{"formula": "dicobalt silicide", "sg": "P-62m, hexagonal", "observed": "Co2Si (Pnma): volume = 10.89 Å³/atom (diffraction)", "xc": "r2SCAN+rVV10", "volume [Å³/atom]": 11.0}
{"formula": "Mg2PdSi2", "sg": "P4/mbm, tetragonal", "xc": "DFT (PBEsol)", "volume [Å³/atom]": 16.6}
{"formula": "ScTiCu4GaAl", "sg": "P4/mmm, tetragonal", "xc": "DFT (r2SCAN)", "volume [Å³/atom]": 13.9}
{"formula": "MgZn4Te3Se2", "sg": "P1", "xc": "MACE-MPA-0 (machine-learned potential)", "volume [Å³/atom]": 28.0}